First-principles data

| formula | space group | case | experimental value | method | remark | result |
|---|---|---|---|---|---|---|
| PtCs2S2 | Immm | - | - | MACE-MPA-0+D3(BJ) (machine-learned potential) | without LO-TO splitting | highest optical phonon frequency at Γ 327 cm-1 |
| Al2Ga2N3P | P3m1 | biaxial ε_∥ = +1.6%, (0001) plane | - | PET-OMat-S (machine-learned potential) | - | V/N 13.3 Å³/atom |
| rock-salt SrSe | Fm-3m | -2.4% biaxial strain in the (001) plane | unstrained SrSe (Fm-3m): volume = 30.23 Å³/atom (diffraction) | r2SCAN+D3(BJ) | - | V/N 29.1 Å³/atom |
| BaSnZnSb2 | Cmc21 | - | - | r2SCAN | - | V/N 31.8 Å³/atom |
| MgCo2B2 | I4/mmm | - | - | r2SCAN | - | calculated energy band gap 0.00 eV |
| Cd2HgBeS4 | R3m | - | - | PBEsol | - | elastic Debye temperature θ_D 219.6 K |
| Au3Cu2In | P-6m2 | - | - | PET-OMat-S (machine-learned potential) | - | lowest zone-centre optic mode frequency (negative when imaginary) 35.59 cm-1 |
| InLi2RbBr6 | R-3 | - | - | PBEsol | - | elastic Debye temperature θ_D 145.7 K |
| SnCa2GeS4 | P2/m | - | - | r2SCAN | without LO-TO splitting | highest optical phonon frequency at Γ 265 cm-1 |
| CdAu2SiSe3Te | Cm | - | - | PBEsol | - | elastic Debye temperature θ_D 159.1 K |
| ScGaLi2O4 | I-4 | using the Li2GaAlO4 cell parameters | - | r2SCAN | - | lowest zone-centre optic mode frequency (negative when imaginary) 214.9 cm-1 |
| ordered Zn0.5Hg0.5Te | P3m1 | - | - | Stillinger-Weber (force field) | - | V/N 30.9 Å³/atom |
| Be2PN3 | Cmc21 | - | - | r2SCAN | - | longest N–neighbour distance in the first coordination sphere 1.837 Å |
| Au2LaCaAs2 | P-3m1 | - | - | r2SCAN-L | - | V/N 23.4 Å³/atom |
| Sr2PdPtCd6 | Amm2 | - | - | r2SCAN | - | heat of formation -0.44 eV atom⁻¹ |
| SnCdAg2Se3S | Pm | - | - | PET-OMAD-S (machine-learned potential) | - | bulk modulus K 50 GPa |